{"formula": "3R-molybdenum disulfide", "case": "at 1 GPa", "xc": "PBE+D3(BJ)", "remark": "without LO-TO splitting", "highest Γ-point phonon frequency [cm-1]": 465, "measured": "MoS2 (P63/mmc) at ambient pressure: highest zone-centre phonon 470 cm⁻¹ (300 K, infrared reflectivity)"}
{"formula": "GeSn4C5", "sg": "R3m", "xc": "r²SCAN+rVV10", "remark": "doubtful: it includes the strain energy of another functional's geometry", "enthalpy of formation [eV/atom]": 1.1}
{"formula": "Sn2Ge2Se5S3", "case": "ultrathin sheet, biaxial strain ε_∥ = +1.2%", "xc": "HSE06@PBE", "remark": "doubtful", "conduction band minimum below the vacuum level [eV]": 5.5}
{"formula": "BiInSe3", "case": "sheet, +3.6% uniaxial strain in its plane, at right angles to a shortest lattice vector, other dimensions held", "xc": "PBE", "mean nearest-neighbour (NN) spacing [Å]": 2.802, "z_max − z_min of the atomic positions [Å]": 6.702, "minimum distance from Se to its nearest neighbors [Å]": 2.739, "maximum first-shell bond length around selenium [Å]": 3.184}
{"formula": "TaNi3GeSi3", "sg": "Pm", "case": "biaxially strained by +1.5% in the (001) plane, cell otherwise fixed", "xc": "revTPSS", "theoretical band gap [eV]": 0.0}
{"formula": "InGa3AlP5", "sg": "R3m", "case": "(0001) plane strained biaxially by +1.5%", "xc": "HSE03", "theoretical min. direct gap [eV]": 1.735}
{"formula": "face-centered cubic tin", "xc": "rev-vdW-DF2", "second-order elastic constant C44 [GPa]": 14.28, "ν_VRH": 0.440, "measured": "Sn (β (white), I41/amd): Poisson's ratio 0.332"}
{"formula": "PbGe3O8", "sg": "Cmmm", "xc": "PBE", "G_Hill [GPa]": 86.34, "VRH-averaged elastic modulus E [GPa]": 221.2}
{"formula": "rock salt niobium carbide", "sg": "Fm-3m", "xc": "r2SCAN", "remark": "without LO-TO splitting", "highest Γ-point phonon frequency [cm-1]": 512, "measured": "zone-centre TO phonon 17 THz (zone-centre optical mode, TO and LO not distinguished)"}
{"formula": "Sr2BiTaO6", "sg": "R-3", "case": "(0001) plane strained biaxially by +3%", "xc": "PBEsol", "out-of-plane strain normal to (0001) [%]": -2.235}
{"formula": "GeSi3O8", "sg": "Cmmm", "case": "shear strain of +1.12% between the [010] and [001] directions", "xc": "PBEsol", "elastic strain energy [meV per atom]": 0.615, "stress in shear [GPa]": 2.141}
{"formula": "GaB3N3P", "sg": "Pmm2", "xc": "optB88-vdW", "theoretical min. direct gap [eV]": 1.734}
{"formula": "Mg3Ag2Te4", "sg": "P-43m", "xc": "PBEsol", "orientationally averaged effective hole mass (harmonic average) [mₑ]": 0.204, "G_Hill [GPa]": 10.58, "VRH-averaged elastic modulus E [GPa]": 29.22, "second-order elastic constant C11 [GPa]": 50.79, "second-order elastic constant C12 [GPa]": 36.33}
{"formula": "AuCu2", "sg": "P-3m1", "case": "-2% uniaxial strain parallel to [0001]", "xc": "LDA", "theoretical band gap [eV]": 0.0}
{"formula": "Ge5Si7", "sg": "P3m1", "xc": "PBE", "G_Hill [GPa]": 54.36, "VRH-averaged elastic modulus E [GPa]": 131.8, "second-order elastic constant C11 [GPa]": 156.9, "second-order elastic constant C12 [GPa]": 46.21, "second-order elastic constant C13 [GPa]": 24.77}
{"formula": "CoAgAl2", "sg": "P4/mmm", "case": "magnetic ordering: ferromagnetic", "xc": "LDA", "magnetic moment [μ_B/atom]": 0.1}
{"formula": "In4GaAsSb4", "sg": "R3m", "xc": "PET-OMAD-S (machine-learned potential)", "enthalpy of formation [eV/atom]": -0.1}
{"formula": "InF3", "sg": "P-3m1", "case": "at 12 GPa", "xc": "PET-OMat-S+D3(BJ) (machine-learned potential)", "lowest ω_opt(Γ) (< 0 if imaginary) [cm-1]": 135.7}
{"formula": "ZrTiPb2", "sg": "Pmma", "case": "+2% uniaxial strain along [100]", "xc": "revPBE+SOC", "density of electronic states g(E) within roughly 0.2 eV on either side of the Fermi level [states/eV per atom]": 0.523}
{"formula": "LiCrSi2O6 pyroxene", "sg": "C2/c", "case": "treated as non-magnetic", "xc": "r2SCAN", "ΔE vs. ferromagnetic start [meV per Cr atom]": 2622}
{"formula": "Ba3ZrTi2O9", "sg": "Pmm2", "case": "at 2.5 GPa", "xc": "PBEsol", "lattice parameter along the a axis [Å]": 4.036, "cell parameter along the b axis [Å]": 11.98, "c lattice constant [Å]": 4.093, "density [g/cm3]": 6.234, "mean nearest-neighbour (NN) spacing [Å]": 2.109, "minimum distance from O to its nearest neighbors [Å]": 1.839}
{"formula": "TiMo3Al2C2", "sg": "P3m1", "xc": "r²SCAN+rVV10", "remark": "doubtful: it includes the strain energy of another functional's geometry", "enthalpy of formation [eV/atom]": -0.4}
{"formula": "Ni3Cu3Sn2", "sg": "Pmm2", "case": "(001) plane strained biaxially by -1%", "xc": "PBEsol", "V/N [Å^3/atom]": 13}
{"formula": "Nb3CrCN2", "sg": "I4mm", "case": "at 6 GPa", "xc": "AM05", "magnetic moment [μ_B/atom]": 0.3}